{"compound": "2-MnP4", "space_group": "P-1", "system": "under biaxial strain of +2% in the (010) plane, other dimensions fixed", "method": "mTASK", "computed band gap [eV]": 0.86, "lab value": "unstrained MnP4 (monoclinic 8-layer (8L), C2/c): band gap = 0.28 eV (single crystal, thermal gap, twice the resistivity activation energy, resistivity vs temperature)"}
{"compound": "Hf2NSc", "space_group": "P63/mmc", "system": "+2.4% [11-20] uniaxial strain, lateral dimensions fixed", "method": "r2SCAN+SOC", "computed band gap [eV]": 0.00}
{"compound": "AgNa2RbSSe", "space_group": "Imm2", "method": "DD-r2SCANH", "computed band gap [eV]": 2.13}
{"compound": "wurtzite Si0.5Ge0.5", "system": "under biaxial strain of +2.4% in the (0001) plane, other dimensions fixed", "method": "mBJ", "computed band gap [eV]": 0.79, "lab value": "Si0.5Ge0.5 (alloy, amorphous): optical gap = 1.43 eV (film, hydrogenated a-Si,Ge:H, about 50 at.% Ge, magnetron sputtered, Tauc plot)"}
{"compound": "ordered W0.5Mo0.5Pt", "space_group": "Pmmm", "method": "vdW-DF2", "computed band gap [eV]": 0.00}
{"compound": "Ti2N", "space_group": "R-3m", "method": "hybrid DFT (HSE06)", "computed band gap [eV]": 0.00}
{"compound": "Mg2SeTe3Zn2", "space_group": "R3m", "system": "+2% [11-20] uniaxial strain", "method": "hybrid DFT (HSE06)", "computed band gap [eV]": 2.32}
{"compound": "Cu2MgSeSiTe3", "space_group": "Cm", "system": "under biaxial strain of +2.25% in the (001) plane, other dimensions fixed", "method": "DFT (r2SCAN)", "computed band gap [eV]": 0.90}
{"compound": "ClGeN3", "space_group": "P21/m", "method": "hybrid DFT (HSE06)", "computed band gap [eV]": 3.91}
{"compound": "MgTiCuZn", "space_group": "F-43m", "system": "at 15 GPa", "method": "hybrid DFT (HSE06)", "computed band gap [eV]": 0.00}
{"compound": "GaLuO3", "space_group": "R-3c", "method": "DFT (r2SCAN)", "computed band gap [eV]": 4.65}
{"compound": "Gd3GaO6", "space_group": "Cm", "method": "hybrid DFT (HSE06)", "computed band gap [eV]": 4.18}
{"compound": "CdHg3S5Zn", "space_group": "R3m", "method": "GW (G₀W₀@r2SCAN)", "computed band gap [eV]": 0.73}
{"compound": "alpha′-CoFe", "system": "ε_biax = -3% in the (111) plane", "method": "DFT (PBEsol)", "computed band gap [eV]": 0.00, "lab value": "unstrained CoFe (phase not stated): band gap = 0 eV (metallic, no gap)"}
{"compound": "B2NP", "space_group": "Pmc21", "system": "+3.6% biaxial strain in the (001) plane", "method": "hybrid DFT (HSE06)", "computed band gap [eV]": 1.82}
{"compound": "Ba4Cd4Ge3Si", "space_group": "I4mm", "method": "HISS+SOC", "computed band gap [eV]": 0.00}
{"compound": "Cd2MgO4Sn", "space_group": "R3m", "system": "constrained to the MgCd2ZnO4 lattice", "method": "hybrid DFT (HSE06)", "computed band gap [eV]": 0.00}
{"compound": "Ba3Ca4O7", "space_group": "Immm", "system": "constrained to the Ba3Sr4O7 lattice", "method": "DFT (PBEsol)", "computed band gap [eV]": 2.29}
{"compound": "cubic O2Th", "system": "-1.5% [111] uniaxial strain", "method": "RS-DDH", "computed band gap [eV]": 6.56, "lab value": "unstrained O2Th (fluorite (cubic), Fm-3m): band gap = 5.4 eV (single crystal, spectroscopic ellipsometry)"}
{"compound": "AsRuSe", "space_group": "P21/c", "system": "constrained to the FeAsSe lattice", "method": "hybrid DFT (HSE06)", "computed band gap [eV]": 1.44}
{"compound": "Al2GaInP2Sb2", "space_group": "Pm", "system": "constrained to the InAl2GaAs2Sb2 lattice", "method": "HISS", "computed band gap [eV]": 1.00}
{"compound": "HfN2Zn", "space_group": "I41/amd", "method": "DFT (r2SCAN)", "remark": "doubtful: two programs disagree under PBEsol", "computed band gap [eV]": 1.48}
{"compound": "CaTlO6Br", "space_group": "P312", "method": "GAM", "computed band gap [eV]": 0.67}
{"compound": "Cd3HgZn2Te6", "space_group": "Cm", "system": "+3% biaxial strain in the (100) plane, other dimensions held", "method": "hybrid DFT (HSE06)", "computed band gap [eV]": 1.08}
{"compound": "Mo3Ti", "space_group": "Cmcm", "system": "constrained to the TiV3 lattice", "method": "LAK", "computed band gap [eV]": 0.00}
{"compound": "Ca2SnTe3", "space_group": "C2/m", "method": "DD-RSH-CAM", "computed band gap [eV]": 1.59}
{"compound": "P3Ta2", "space_group": "P-6m2", "system": "constrained to the Mo2P3 lattice", "method": "HSE12s", "computed band gap [eV]": 0.00}
{"compound": "GeNi2Zn2", "space_group": "P-3m1", "method": "DFT (PBEsol)", "computed band gap [eV]": 0.00}
{"compound": "Al4GaInPd4", "space_group": "C2/m", "method": "HISS", "computed band gap [eV]": 0.00}
{"compound": "dolomite-type B2BaO6Sn", "system": "under biaxial strain of -1.5% in the (0001) plane, other dimensions fixed", "method": "mTASK", "computed band gap [eV]": 6.15}
{"compound": "cubic SZn", "system": "ε_biax = +1.6% in the (110) plane", "method": "GW (G₀W₀@r2SCAN)", "computed band gap [eV]": 3.40, "lab value": "unstrained SZn (zincblende, F-43m): band gap = 3.66 eV (300 K)"}
{"compound": "BMg3N3", "space_group": "P63/m", "method": "DSH", "computed band gap [eV]": 3.64}